First-principles data

We ran r2SCAN on TiCo6Ge4Si2 (P-6m2) and found that its mass per unit volume is 7.827 g/cm3, its mean nearest-neighbour (NN) spacing is 2.379 angstrom, its cell length a is 4.944 angstrom, its lattice constant c is 7.497 angstrom and its average nearest-neighbor distance at the 20-coordinate Ti site is 2.966 angstrom.

When cubic Laves phase LaAl2 is calculated with r2SCAN (remark: without LO-TO splitting), the highest-frequency Γ mode without LO–TO splitting is 314 1/cm.

We ran PBE on WN (P63mc) and found that its cell length a is 2.918 angstrom, its lattice constant c is 6.459 angstrom, its mass per unit volume is 13.79 g/cm3 and its mean nearest-neighbour (NN) spacing is 2.005 angstrom. When WN (hexagonal, P-6m2) is measured, the density is 15940 kg/m³, or 15.94 g/cm³.

When rhombohedral Nb2Si3C5 (R3m, rhombohedral) is calculated with PBEsol, the ΔEf is 0.1 eV atom⁻¹.

When cubic Ga4Sb3P (P-43m, cubic) (on the lattice of In4Sb3P) is calculated with r2SCAN (remark: without LO-TO splitting), the highest-frequency Γ mode without LO–TO splitting is 223 1/cm.

When tetragonal CuAgIn5Sn (P4mm, tetragonal) (at 1 GPa) is calculated with PBEsol (remark: doubtful), the electronic density of states near the Fermi level (within about 0.2 eV) is 0.342 states/eV per atom.

We ran PBEsol on Pb3SSe2 (Immm) and found that its volume per atom is 27 Å^3/atom.

When rhombohedral ScInO3 (R-3c, rhombohedral) is calculated with PBE, the lowest optical phonon frequency at Γ (imaginary shown as negative) is -143.2 1/cm.

We ran PBE+U on monoclinic FeCoP2O8 (P21/m, monoclinic) and found that its cell length a is 4.874 angstrom, its b-axis lattice constant is 5.932 angstrom, its lattice constant c is 9.830 angstrom and its cell angle beta (conventional cell) is 91.20 deg.

When CoAl2 (P-3m1) (spins ferromagnetic) is calculated with PBE, the ΔEf is -0.2 eV atom⁻¹.

When SrPbTi2O6 (I-42m) (+2.25% biaxial strain in the (110) plane) is calculated with PBE, the energy difference ΔE with respect to the unstrained lattice is 11.10 meV/atom and the avg. in-plane stress (+ = tension) is 6.559 GPa.

We ran HSE06@PBE on InGaAl2N4 (P-42m) and found that its calculated direct gap Eg,dir is 3.118 eV.

When monoclinic Ag2In2Si (Cm, monoclinic) is calculated with PBEsol, the smallest first-neighbour distance of indium is 2.892 angstrom and the largest In–ligand distance in the first coordination shell is 3.435 angstrom.

We ran PBEsol on monoclinic Hf2ZrWN4 (P2/m, monoclinic) and found that its volume per atom is 11 Å^3/atom.

When HgTe (F-43m) is calculated with Stillinger-Weber (force field), the volume per atom is 34 Å^3/atom. In experiments on it, the volume is 33.85 Å³/atom (diffraction).

We ran r2SCAN on CdZnS2 (Ima2) (-1.5% biaxial strain in the (100) plane) and found that its CBM effective mass is 0.18 m_e.

When hexagonal ScNi5 (P6/mmm, hexagonal) is calculated with PBEsol, the electronic density of states near the Fermi level (within about 0.2 eV) is 1.038 states/eV per atom, the spin polarisation in the vicinity of the Fermi level is -15.68 % and the maximum atom-resolved spin moment is 0.296 Bohr magnetons.

When trigonal Cd5ZnS5Se (P31m, trigonal) is calculated with r2SCAN, the CBM effective mass is 0.15 m_e.

We ran LAK on tetragonal TiVFe2 (P4/mmm, tetragonal) (+3.6% uniaxial strain along [001]) (remark: doubtful) and found that its magnetization M is 0.3 μB/atom.

When trigonal ZnHgSSe (P3m1, trigonal) is calculated with Stillinger-Weber (force field), the volume per atom is 24 Å^3/atom.

We ran GW (G0W0 from PBE) on SnGe2SiO8 (C2) and found that its calculated VBM–CBM gap is 5.5 eV.

We ran PBEsol on sapphire (Al2O3) (at 3 GPa) and found that its volume per atom is 8 Å^3/atom. Measurements on Al2O3 (R-3c) at ambient pressure find a volume of 8.49 Å³/atom (diffraction).

We ran PBE on Ni3Pt (R-3m) and found that its mass per unit volume is 12.40 g/cm3, its mean nearest-neighbour (NN) spacing is 2.509 angstrom, its cell length a is 2.634 angstrom, its lattice constant c is 24.83 angstrom and its average nearest-neighbor distance at the 12-coordinate Pt site is 2.652 angstrom.

We ran HSE06 on ZnIn2Se4 (I-4) and found that its calculated VBM–CBM gap is 1.9 eV. In experiments on it, the band gap is 1.82 eV (defect chalcopyrite, 298 K).

When Pt3CoGeSi3 (Pm) (at 5 GPa) is calculated with PBEsol, the electronic density of states near the Fermi level (within about 0.2 eV) is 0.262 states/eV per atom.

We ran r2SCAN on orthorhombic RuCo2PdSi8 (Pmmm, orthorhombic) and found that its volume per atom is 14 Å^3/atom.

When rhombohedral HfVCSi (R3m, rhombohedral) is calculated with MACE-MPA-0 (machine-learned potential), the volume per atom is 14 Å^3/atom.

When monoclinic YScSi2O7 (C2, monoclinic) (+2% uniaxial strain along [100]) is calculated with PET-MAD-S 1.6 (machine-learned potential), the energy difference ΔE with respect to the unstrained lattice is 3.502 meV/atom and the uniaxial normal stress (compression negative) is 4.630 GPa.

We ran PBE on orthorhombic SnGe7 (Pmm2, orthorhombic) and found that its ΔEf is 0.0 eV atom⁻¹.

When orthorhombic NbMoRuCo (Pmmm, orthorhombic) (-0.5% biaxial strain in the (100) plane) is calculated with PBE, the electronic density of states near the Fermi level (within about 0.2 eV) is 1.078 states/eV per atom and the average Fermi velocity is 4.502 10⁵ m/s.

We ran revTPSS on Sn3Ge2 (P4/mbm) (-0.5% uniaxial strain along [110]) and found that its volume per atom is 23 Å^3/atom.

We ran PBE+D3(BJ) on trigonal W2SeTe3 (P3m1, trigonal) (at 3 GPa) and found that its cell length a is 3.401 angstrom, its lattice constant c is 13.15 angstrom, its mass per unit volume is 10.45 g/cm3, its mean nearest-neighbour (NN) spacing is 2.650 angstrom, its smallest first-neighbour distance of tungsten is 2.544 angstrom and its largest W–ligand distance in the first coordination shell is 2.710 angstrom.